{"formula": "Ga₂AlAs₃", "sg": "No. 156", "xc": "GGA-PBE", "volume [Å³ per atom]": 24}
{"formula": "ZrPtSe₄", "sg": "No. 13", "case": "biaxial ε∥ = +0.5%, (100) plane", "xc": "PBE+D3(BJ)", "volume [Å³ per atom]": 23}
{"formula": "GaAlSe₃", "sg": "No. 148", "xc": "GGA-PBEsol", "volume [Å³ per atom]": 21}
{"formula": "ScBa₂Ag₃O₇", "sg": "No. 47", "case": "pressure: 8 GPa", "xc": "PET-OMat-S (machine-learned potential)", "volume [Å³ per atom]": 14}
{"formula": "NaInSe₂", "sg": "No. 166", "expt.": "volume = 23.79 Å³/atom (diffraction)", "xc": "MACE-MPA-0 (machine-learned potential)", "volume [Å³ per atom]": 25}
{"formula": "MgCdGa₄O₈", "sg": "No. 216", "case": "biaxial ε∥ = -1%, (001) plane", "xc": "SevenNet-0+D3(BJ) (machine-learned potential)", "volume [Å³ per atom]": 11}
{"formula": "Ni₄HfZrSi₄", "sg": "No. 65", "xc": "GGA-PBEsol", "volume [Å³ per atom]": 13}
{"formula": "rutile TaO2", "sg": "P42/mnm", "expt.": "TaO2 (I41/a): volume = 11.31 Å³/atom (diffraction)", "xc": "rSCAN", "volume [Å³ per atom]": 12}
{"formula": "PbSn₉", "sg": "No. 5", "case": "pressure: 2 GPa", "xc": "PBE+D3(BJ)", "volume [Å³ per atom]": 27}
{"formula": "LiCAF", "sg": "No. 163", "case": "biaxial ε∥ = +1%, (0001) plane", "expt.": "unstrained LiCaAlF6 (P-31c): volume = 11.63 Å³/atom (diffraction)", "xc": "GGA-PBE", "volume [Å³ per atom]": 12}
{"formula": "Re₂AgIn", "sg": "No. 123", "xc": "GGA-PBEsol", "volume [Å³ per atom]": 16}
{"formula": "WMoP₂I₂", "sg": "No. 187", "xc": "PBE+D3(BJ)", "volume [Å³ per atom]": 19}
{"formula": "CuPt-ordered InAs₀.₅Sb₀.₅", "xc": "PET-OMat-S (machine-learned potential)", "volume [Å³ per atom]": 33}
{"formula": "SnGe2C3", "sg": "Cm", "xc": "PET-MAD-S 1.6 (machine-learned potential)", "volume [Å³ per atom]": 13}
{"formula": "tetragonal PbTiO3", "sg": "P4mm", "case": "-1.5% biaxial strain in the (100) plane", "expt.": "unstrained PbTiO3 (P4mm): volume = 12.67 Å³/atom (158 K, diffraction)", "xc": "WC", "volume [Å³ per atom]": 12}
{"formula": "Co6ZrSiGe5", "sg": "P6mm", "case": "at 10 GPa", "xc": "GGA-PBE", "volume [Å³ per atom]": 12}
{"formula": "SnSi5", "sg": "Imm2", "xc": "GGA-PBEsol", "volume [Å³ per atom]": 22}
{"formula": "Au₄In₇Sb", "sg": "No. 38", "case": "pressure: 1 GPa", "xc": "PET-OMAD-S (machine-learned potential)", "volume [Å³ per atom]": 23}
{"formula": "MgCu2", "sg": "Fd-3m", "expt.": "volume = 14.42 Å³/atom (diffraction)", "xc": "r²SCAN", "volume [Å³ per atom]": 14}
{"formula": "indium arsenide", "case": "biaxial ε∥ = -1%, (001) plane", "expt.": "unstrained InAs (F-43m): volume = 27.79 Å³/atom (diffraction)", "xc": "PBE+D3", "volume [Å³ per atom]": 29}
{"formula": "Sr₂AuP", "sg": "No. 63", "xc": "DFT-LDA", "volume [Å³ per atom]": 29}
{"formula": "Mg₂Cu", "sg": "No. 180", "case": "[1-100] axis strained uniaxially by +2%", "expt.": "unstrained Mg2Cu (Fddd): volume = 18.22 Å³/atom (diffraction)", "xc": "GGA-PBEsol", "volume [Å³ per atom]": 18}
{"formula": "Mg₃N₂O₈", "sg": "No. 14", "xc": "GGA-PBE", "volume [Å³ per atom]": 11}
{"formula": "ordered InAs₀.₂₅Sb₀.₇₅", "sg": "No. 115", "xc": "PET-MAD-S 1.6 (machine-learned potential)", "volume [Å³ per atom]": 33}
{"formula": "rock-salt indium nitride", "sg": "No. 225", "case": "relaxed from Cmcm", "expt.": "InN (P63mc): volume = 15.39 Å³/atom (diffraction)", "xc": "GGA-PBE", "volume [Å³ per atom]": 13}
{"formula": "Ba₂TiSnO₆", "sg": "No. 99", "xc": "rigid-ion Morse (force field)", "remark": "doubtful", "volume [Å³ per atom]": 13}
{"formula": "gold", "sg": "No. 139", "expt.": "Au (Fm-3m): volume = 16.96 Å³/atom (diffraction)", "xc": "r²SCAN", "volume [Å³ per atom]": 18}
{"formula": "Ta₃GeO₈", "sg": "No. 121", "xc": "GGA-PBEsol", "volume [Å³ per atom]": 11}
{"formula": "W3VS2Se6", "sg": "Pm", "xc": "GFN1-xTB (tight binding)", "volume [Å³ per atom]": 18}
{"formula": "Zn₂CdS₃", "sg": "No. 36", "xc": "Stillinger-Weber (force field)", "volume [Å³ per atom]": 21}
{"formula": "ThCr2Si2-type LaPd₂As₂", "xc": "PET-OMat-S (machine-learned potential)", "volume [Å³ per atom]": 20}
{"formula": "SnSi2CGe2", "sg": "I-4m2", "xc": "r²SCAN", "volume [Å³ per atom]": 19}